| formula | symmetry | case | experiment | theory | remark | result |
|---|---|---|---|---|---|---|
| GaSiP | R3m | - | - | GGA-PBEsol | - | ΔH_f -0.25 eV per atom |
| KCu4P3 | R-3m, No. 166 | - | - | PET-OMat-S (machine-learned potential) | without LO-TO splitting | highest phonon wavenumber at q = 0 (without LO–TO splitting) 320 cm⁻¹ |
| MgTiRuIr | F-43m, No. 216 | - | - | LDA | without LO-TO splitting | highest phonon wavenumber at q = 0 (without LO–TO splitting) 355 cm⁻¹ |
| Cu3Au-type Mn3Ge | - | biaxially strained by +1% in the (001) plane | unstrained Mn3Ge (Pm-3m): ordered moment 0.87 μB (powder, for Mn, saturation magnetisation per Mn) | mBEEF | doubtful: the cells may be in different spin or electronic states, so their differences needn't come from the stated change | density of states within about 0.2 eV of the Fermi energy 0.714 states/eV per atom; mean magnitude of the group velocity on the Fermi surface 1.739 10⁵ m/s; near-E_F spin polarization -76.09 %; largest atomic spin magnetic moment 2.695 Bohr magnetons; ΔE vs. the undeformed cell -1.738 meV atom⁻¹; average in-plane stress (σ_xx + σ_yy)/2 (tensile > 0) -0.693 GPa |
| ScCuOS | P4/nmm, No. 129 | under an applied pressure of 5 GPa | - | r²SCAN | without LO-TO splitting | highest phonon wavenumber at q = 0 (without LO–TO splitting) 614 cm⁻¹ |
| TiNbNi | Ima2, No. 46 | - | - | r²SCAN | - | ΔH_f -0.24 eV per atom |
| InGa4P4Sb | R3m, No. 160 | - | - | r²SCAN | - | wavenumber of the lowest-lying optical phonon at the Brillouin zone centre (negative if imaginary) 39.52 cm⁻¹ |
| In3AlGa2P6 | C2/m, No. 12 | - | - | HSE | - | volume 18.5 Å³/atom |
| Pt4Sn3SiS4 | P1, No. 1 | - | - | GGA-PBEsol | - | hole effective mass (harmonic mean over directions) 0.387 mₑ; modulus of rigidity (Hill average) 67.98 GPa; Young's modulus (Voigt–Reuss–Hill average) 175.1 GPa; highest Γ-point phonon frequency of the simulation cell 354.0 cm⁻¹; excess enthalpy over a mechanical mixture of Pca21 PtSiS and Pca21 PtSnS 31.76 meV atom⁻¹; ν_VRH 0.288 |
| Li2BeSiSe4 | I-4, No. 82 | - | - | SCAN0 | - | calculated E_g 4.48 eV |
| RuNi2Ga3 | P4/mmm, No. 123 | - | - | r²SCAN | - | volume 12.5 Å³/atom |
| SbGa3NAs3 | Pm | - | - | HSE | - | wavenumber of the lowest-lying optical phonon at the Brillouin zone centre (negative if imaginary) 53.95 cm⁻¹ |
| ordered Rb2S0.5Se0.5 | P4/mmm, No. 123 | - | - | GGA-PBEsol | - | calculated E_g 1.87 eV |
| CdMgZnSSe2 | Cc, No. 9 | uniaxial [010] strain of +1.5% | - | r²SCAN | - | calculated E_g 2.13 eV |
| VPb2Cl6 | C2/m, No. 12 | - | - | rVV10 | - | incompressibility 29 GPa |
| ordered Ba0.5Ca0.5N6 | Pm, No. 6 | - | - | HSE | doubtful: the cell and its end members may not have kept one structure | excess enthalpy over a mechanical mixture of P21/m BaN6 and P21/m CaN6 20.36 meV atom⁻¹ |
| RbInPH | P63mc, No. 186 | - | - | PET-OMAD-S+D3(BJ) (machine-learned potential) | - | volume 22.9 Å³/atom |
| Rb2SnGeSbBi | Cm, No. 8 | - | - | GGA-PBEsol | - | transverse sound velocity v_t of the polycrystalline aggregate 1.603 km s⁻¹; Debye characteristic temperature from elastic data 159.8 K |
| Ba2BeN2 | I4/mmm, No. 139 | - | - | r²SCAN | - | volumetric mass density 5.062 g/cc; ⟨d_NN⟩ 2.006 Å; lattice parameter a 4.104 Å; length of lattice vector c 12.14 Å; avg. NN distance at the Ba site (5 neighbors) 2.873 Å |
| Hf2SnGeO8 | C222, No. 21 | - | - | vdW-DF | - | ΔH_f -2.57 eV per atom |
| ordered MgS0.2Te0.8 | R3m, No. 160 | - | - | HSE03+SOC | - | calculated E_g 2.26 eV |
| PbSiGe2 | C2/m, No. 12 | at the lattice parameters of SnSiGe2 | - | GGA-PBEsol | without LO-TO splitting | highest phonon wavenumber at q = 0 (without LO–TO splitting) 388 cm⁻¹ |
| NaLi2BiBr6 | R3 | - | - | GGA-PBEsol | - | stiffness matrix element C13 13.98 GPa; stiffness matrix element C33 30.82 GPa; stiffness matrix element C44 8.88 GPa; ν_VRH 0.314; polycrystalline longitudinal sound velocity 2.713 km s⁻¹; transverse sound velocity v_t of the polycrystalline aggregate 1.413 km s⁻¹ |
| Sr2Ru4Si2AsP | Amm2, No. 38 | - | - | r2SCAN+D3(BJ) | - | volume 17.9 Å³/atom |
| La2O2Te | I4/mmm, No. 139 | uniaxial [110] strain of +0.75% | - | r²SCAN | - | calculated E_g 2.44 eV |
| Ba2CaSiO | C2/m | - | - | HLE16 | doubtful: the gap is so narrow that the bands may be inverted | m_e* 0.44 mₑ |
| ordered Mg0.75Cd0.25O | Cmmm, No. 65 | under an applied pressure of 15 GPa | - | r2SCAN+rVV10 | - | calculated E_g 3.46 eV |
| Al6N5As | P31m, No. 157 | - | - | GGA-PBEsol | - | wavenumber of the lowest-lying optical phonon at the Brillouin zone centre (negative if imaginary) 168.6 cm⁻¹; average ε_∞ 5.879; average κ_L at room temperature 45.48 W/(m K); basal-plane (⊥ c) lattice thermal conductivity at room temperature 44.00 W/(m K); lattice thermal conductivity κ_L along c at room temperature 48.43 W/(m K); directionally averaged lattice thermal conductivity at room temperature without isotope scattering 45.49 W/(m K) |
| BC8 Si | - | under an applied pressure of 4 GPa | - | WC | - | wavenumber of the lowest-lying optical phonon at the Brillouin zone centre (negative if imaginary) 137.0 cm⁻¹ |
| TiAg5 | P4/mmm | on the lattice of HfAg5 | - | LDA | - | net magnetization 0.00 μB/atom |
| Ga3AlNAs3 | Pmm2, No. 25 | at the lattice parameters of Ga3AlNP3 | - | evGW@r2SCAN | - | calculated direct band gap 1.128 eV |
| beta-As2Te3 | R-3m | +1.6% biaxial strain in the (0001) plane | unstrained As2Te3 (R-3m): highest zone-centre phonon 198.3 cm⁻¹ (powder, 295 K, Raman scattering) | rVV10 | without LO-TO splitting | highest phonon wavenumber at q = 0 (without LO–TO splitting) 174 cm⁻¹ |